First-principles data

Task: estimate the PET-OMAD-S+D3(BJ) (machine-learned potential) result for alpha-Si3N4 (P31c) (-1.5% biaxial strain in the (0001) plane).
Answer: volume 10 A^3/atom
As measured, unstrained Si3N4 (P31c) has a volume of 10.49 Å³/atom (diffraction).

Q: What does DFT (LDA) give for GaAlPAs (Pmm2) (+0.5% biaxial strain in the (001) plane)?
A: The volume is 21 A^3/atom.

Q: What does DFT-PBEsol give for Ni3In2PBr (R3m) (-2% biaxial strain in the (0001) plane)?
A: The volume is 16 A^3/atom.

Q: What does Tersoff (force field) give for GeSi2 (#164) (-2.4% [1-100] uniaxial strain)?
A: The volume is 21 A^3/atom.